Calculated properties

Within DFT (PBE), MgNi₂Ge₂ (I4/mmm, no. 139) is found to have an atomic volume of 16 Å3/atom.

Within r2SCAN meta-GGA, LaAu (Cmcm, no. 63) is found to have an atomic volume of 28 Å3/atom.

Within r2SCAN+rVV10, KTa(PO₄)₂ (C2/m, no. 12) is found to have an atomic volume of 14 Å3/atom.

NaGeP (R3m) was studied in DFT (PBE), where its atomic volume equals 22 Å3/atom.

Within r2SCAN meta-GGA, Mg₂RuH₂ (I4/mmm, no. 139) is found to have an atomic volume of 11 Å3/atom.

YGe3 (Cmcm) was studied in vdW-DF-cx, where its atomic volume equals 20 Å3/atom.

Within r2SCAN meta-GGA, La₃URu₃ (R3c, no. 161) is found to have an atomic volume of 26 Å3/atom.

ScZrCd (I4mm, no. 107) was studied in r2SCAN meta-GGA, where its atomic volume equals 22 Å3/atom.

YbZnAlH (P4/nmm, no. 129) was studied in r2SCAN meta-GGA, where its atomic volume equals 15 Å3/atom.

Within r2SCAN+rVV10, SrCd₂Ge₂ (I4/mmm, no. 139) is found to have an atomic volume of 24 Å3/atom. When it is measured, the volume is 24.18 Å³/atom (diffraction).

Within r2SCAN+rVV10, NaPF₆ (Fm-3m, no. 225) is found to have an atomic volume of 14 Å3/atom. In experiments on it, the volume is 13.79 Å³/atom (diffraction).

Within r2SCAN meta-GGA, Sr₂GeTe (Cmcm, no. 63) is found to have an atomic volume of 34 Å3/atom.

Within r2SCAN meta-GGA, RhSi₂P₂ (P2₁/c, no. 14) is found to have an atomic volume of 16 Å3/atom.

Within r2SCAN+rVV10, CaCd₂As₂ (P-3m1, no. 164) is found to have an atomic volume of 24 Å3/atom. As measured, it has a volume of 23.99 Å³/atom (diffraction).

Within r2SCAN+rVV10, Sr₂Bi (I4/mmm, no. 139) is found to have an atomic volume of 39 Å3/atom. When it is measured, the volume is 36.98 Å³/atom (diffraction).

Within DFT (PBE), ThPtBi (F-43m) is found to have an atomic volume of 28 Å3/atom.

Within r2SCAN meta-GGA, LaBi₃O₄S₂ (Pm, no. 6) is found to have an atomic volume of 19 Å3/atom.

PtSnS (Pmn2₁, no. 31) was studied in r2SCAN meta-GGA, where its atomic volume equals 20 Å3/atom.

Li₅MgSn₂ (I-42d, no. 122) was studied in r2SCAN meta-GGA, where its atomic volume equals 19 Å3/atom.

LiPd (I4₁/amd, no. 141) was studied in r2SCAN meta-GGA, where its atomic volume equals 14 Å3/atom. Experimentally, LiPd (P-6m2) has a volume of 13.76 Å³/atom (diffraction).

testibiopalladite (PdSbTe) was studied in DFT (PBEsol), where its atomic volume equals 23 Å3/atom. In experiments on it, the volume is 23.27 Å³/atom (diffraction).

Within r2SCAN meta-GGA, In3NbO6 (P312) is found to have an atomic volume of 17 Å3/atom.

Within r2SCAN meta-GGA, NaSi3BO8 (P-1) is found to have an atomic volume of 11 Å3/atom. Measurements on it find a volume of 11.33 Å³/atom (diffraction).

ThGeTe (I4/mmm, no. 139) was studied in r2SCAN meta-GGA, where its atomic volume equals 27 Å3/atom.

Cu₃TeI (P-3m1, no. 164) was studied in r2SCAN+rVV10, where its atomic volume equals 22 Å3/atom.

PSBr (P21/c) was studied in r2SCAN+D4, where its atomic volume equals 27 Å3/atom.

RbK₂Au₃As₂ (R-3m, no. 166) was studied in r2SCAN+rVV10, where its atomic volume equals 27 Å3/atom.

Ta2Nb (Fmmm) was studied in r2SCAN meta-GGA, where its atomic volume equals 18 Å3/atom.

YZnIn6P8 (F-43m) was studied in r2SCAN meta-GGA, where its atomic volume equals 26 Å3/atom.

Sc2TiSb3 (R-3m) was studied in DFT (PBE), where its atomic volume equals 24 Å3/atom.

Within r2SCAN meta-GGA, Sc₃GaO (Pm-3m, no. 221) is found to have an atomic volume of 16 Å3/atom.

Within r2SCAN+rVV10, Cs₃Li₂GeAs₃ (P-62m, no. 189) is found to have an atomic volume of 31 Å3/atom.